Simulation summary

tetragonal Ca2 Cu1 La1 (space group #99) was studied in PET-OMat-S (machine-learned potential), where its formation energy equals 0.0 eV per atom.

rhombohedral N3 Ti2 Zr1 (space group #155) was studied in DFT (r2SCAN), where its density of states within about 0.4 eV of the Fermi level equals 0.341 states/eV per atom.

TaGa (space group Cmcm) was studied in DFT (r2SCAN) (remark: without LO-TO splitting), where its highest zone-center phonon equals 302 cm⁻¹.

rhombohedral Li2 Rb1 Sb1 (space group #166) was studied in DFT (PBEsol), where its electron effective mass equals 0.19 electron masses.

WPt2 (space group Immm) was studied in hybrid DFT (HSE06), where its lowest optical phonon at the zone centre (negative if imaginary) equals 114.0 cm⁻¹.

Within TPSSh, monoclinic Cd1 Hg1 Mg2 Te6 Zn2 (space group #3) (+1.2% biaxial strain in the (001) plane) is found to have a theoretical smallest direct gap of 1.152 eV.

tetragonal Au1 Nb7 (space group #123) (at 8 GPa) was studied in hybrid DFT (HSE06), where its volume equals 17 Å³ per atom.

Within DFT (LDA), 4H-Ag (space group P63/mmc) (-1% biaxial strain in the (0001) plane) is found to have a volume of 16 Å³ per atom. As measured, unstrained Ag (P63/mmc) has a volume of 18.04 Å³/atom (diffraction).

cubic Rh1 W3 (space group #225) was studied in MS2, where its formation energy equals 0.3 eV per atom.

tetragonal Sc3 Ti1 Zn4 (space group #123) was studied in hybrid DFT (HSE06), where its density of states within about 0.2 eV of the Fermi level equals 0.600 states/eV per atom.

Rb2NaIrO6 (space group Fm-3m) was studied in DFT (PBEsol), where its electron effective mass equals 0.95 electron masses.

Within OFR2, cubic Co1 Ga1 Hf1 Ru1 (space group #216) is found to have a formation energy of -0.6 eV per atom.

rhombohedral Ag3 S3 Se1 Ta1 (space group #160) was studied in r²SCAN+SOC, where its volume equals 29 Å³ per atom.

tetragonal Co1 Mo1 (space group #123) (+1% biaxial strain in the (001) plane) was studied in DFT (r2SCAN), where its theoretical band gap equals 0.0 eV.

orthorhombic Ag1 Cs1 Mg1 S2 (space group #67) (-1.5% biaxial strain in the (010) plane) was studied in AM05, where its volume equals 27 Å³ per atom.

Within HISS, hexagonal ordered Ti0.75Hf0.25 (space group #194) is found to have a theoretical band gap of 0.0 eV.

LaZrCo2Si2 (space group P-3m1) (-3% biaxial strain in the (0001) plane) was studied in SevenNet-l3i5 (machine-learned potential), where its volume equals 17 Å³ per atom.

Within r²SCANh, orthorhombic F5 Na2 O1 P1 (space group #44) is found to have a theoretical band gap of 6.4 eV.

Within PET-MAD-S 1.6 (machine-learned potential), WNbSi (space group Pmmn) (remark: doubtful: it relaxed to a cell whose proportions differ from the given one's by over 8%) is found to have a shear modulus (Hill average) of 107.0 GPa, a Young's modulus (Hill average) of 276.0 GPa, a Poisson's ratio (Hill average) of 0.290, a longitudinal speed of sound in a polycrystal of 5.790 km/s, a transverse speed of sound in a polycrystal of 3.148 km/s and an elastic Debye temperature of 418.1 K.

Within PET-OMat-S (machine-learned potential), rhombohedral C1 Mg1 Ti2 (space group #160) is found to have a lowest optical phonon at the zone centre (negative if imaginary) of 113.2 cm⁻¹.

hexagonal Al1 C1 Ta1 Zr1 (space group #187) was studied in PET-MAD-S 1.6 (machine-learned potential), where its elastic Debye temperature equals 455.4 K.

Within BEEF-vdW, orthorhombic Hf1 O1 Ti2 (space group #65) is found to have a volume of 15 Å³ per atom.

Within hybrid DFT (HSE06), tetragonal Cu1 Rh2 Ti3 (space group #123) is found to have a volume of 14 Å³ per atom.

tetragonal Al5 Rh3 (space group #99) was studied in HISS, where its density of states within about 0.2 eV of the Fermi level equals 0.327 states/eV per atom.

orthorhombic ordered In0.4Ga0.4Al0.2As (space group #44) was studied in DFT (r2SCAN), where its theoretical band gap equals 0.6 eV.

Within PET-OMAD-S (machine-learned potential), cubic Ag1 Cd1 Hf1 Pd1 (space group #216) is found to have a formation energy of -0.3 eV per atom.

tetragonal Fe1 La1 Ni1 Si2 (space group #119) was studied in PBEsol+SOC, where its density of states within about 0.2 eV of the Fermi level equals 0.814 states/eV per atom.

tetragonal Cd2 In1 K1 Te4 (space group #121) was studied in DFT (PBEsol), where its electron effective mass equals 0.10 electron masses.

Within hybrid DFT (HSE06), monoclinic Cl1 H1 Na2 O1 (space group #11) is found to have a theoretical band gap of 5.7 eV.

Within SOGGA, rhombohedral ordered SnS0.25Se0.25Te0.5 (space group #160) (+3.6% biaxial strain in the (11-20) plane) (remark: doubtful: the cells may differ in a second way, such as a distortion that only some of them made, so their differences needn't come from the stated change) is found to have a lowest optical phonon at the zone centre (negative if imaginary) of 40.27 cm⁻¹.

rhombohedral Ca2 Rh3 Zn1 (space group #166) was studied in PET-OMat-S (machine-learned potential), where its lowest optical phonon at the zone centre (negative if imaginary) equals 85.03 cm⁻¹.

tetragonal Co1 Pd1 Pt2 (space group #123) was studied in DFT (PBEsol), where its longitudinal speed of sound in a polycrystal equals 4.839 km/s, its transverse speed of sound in a polycrystal equals 2.519 km/s and its elastic Debye temperature equals 349.3 K.